WC run on β-molybdenum digermanide (space group No. 139) finished: volume = 15 Å³ per atom; vs experiment: MoGe2 (Pnma): volume = 15.65 Å³/atom (diffraction)